First-principles data

Q: What does DFT (r2SCAN) give for LaSc2NSe2 (P-3m1)?
A: The ρ is 5.817 g/cc, the average nearest-neighbor distance is 2.596 Å, the cell parameter a is 3.591 Å, the c is 10.24 Å and the average distance from the Se site to its 3 nearest neighbors is 2.690 Å.

Task: estimate the RPA@r2SCAN result for ordered Sn0.5Ge0.5O2 (I4_1md).
Answer: enthalpy of formation -1.86 eV/atom

Q: What does DFT (r2SCAN) give for ordered Ta0.125Nb0.875 (P4/mmm) (in the TaW7 lattice) (remark: without LO-TO splitting)?
A: The top zone-centre optical mode is 255 cm-1.

Q: What does MS-PBEl give for AlPS3Se (P1) (+1.6% biaxial strain in the (001) plane, other dimensions held)?
A: The elastic strain energy is 1.386 meV per atom and the average in-plane normal stress (+ tensile, − compressive) is 0.627 GPa.

Task: estimate the DFT (PBEsol) result for SrLaYAg (P4mm) (in the CaLaYAg lattice).
Answer: 300 K lattice-scattering resistivity in the basal plane 65.02 μΩ cm, ρ_ph(300 K) along c 59.62 μΩ cm, λ 0.536 and electron MFP at room temperature 3.203 nm

Task: estimate the hybrid DFT (HSE06) result for K2TlVSe4 (I-42m) (under an applied pressure of 0.5 GPa).
Answer: computed VBM–CBM gap 2.18 eV

Q: What does TASK give for AlB5N6 (P3m1) (under biaxial strain of +1.5% in the (0001) plane)?
A: The computed VBM–CBM gap is 5.00 eV.

Q: What does revTPSS give for TiCr3 (Immm)?
A: The near-Fermi-level density of states (DOS, window half-width ≈ 0.2 eV) is 0.829 states/eV per atom and the average electron speed at the Fermi level is 3.458 10⁵ m/s.

Q: What does HSE12 give for Ag3Cd2BiO6 (C2/m) (under biaxial strain of -3% in the (010) plane)?
A: The elastic strain energy is 20.52 meV per atom and the average in-plane normal stress (+ tensile, − compressive) is -7.123 GPa.

Q: What does SevenNet-0 (machine-learned potential) give for Co2NiSi3P6 (C2) (remark: doubtful: it relaxed to a cell whose proportions differ from the given one's by over 8%)?
A: The average volume per atom is 16.3 A^3/atom.

Q: What does HISS give for KMgCuS2 (P2/c) (at 4.5 GPa)?
A: The average volume per atom is 20.7 A^3/atom.

Task: estimate the hybrid DFT (HSE06) result for MgIr2Sn2 (P-3m1) (under biaxial strain of +1.5% in the (11-20) plane).
Answer: average volume per atom 18.9 A^3/atom

Task: estimate the DFT (r2SCAN) result for Ca2SnO4 (Pbam) (under biaxial strain of +3% in the (001) plane).
Answer: softest optical mode frequency at q = 0 (negative if unstable) 101.7 cm-1

Task: estimate the DFT (r2SCAN) result for La4SnSe3 (I4/mmm).
Answer: near-Fermi-level density of states (DOS, window half-width ≈ 0.4 eV) 0.456 states/eV per atom

Task: estimate the hybrid DFT (HSE06) result for ScNbO4 (C2/m) (in the AlNbO4 lattice).
Answer: computed lowest direct band-gap energy E_dir 5.512 eV
When unstrained ScNbO4 (monoclinic wolframite-type, P2/c) is measured, the band gap is 4.8 eV (powder, UV-vis diffuse reflectance).

Q: What does DFT (r2SCAN) give for Ba2SrHf2O7 (I4/mmm)?
A: The softest optical mode frequency at q = 0 (negative if unstable) is 38.96 cm-1.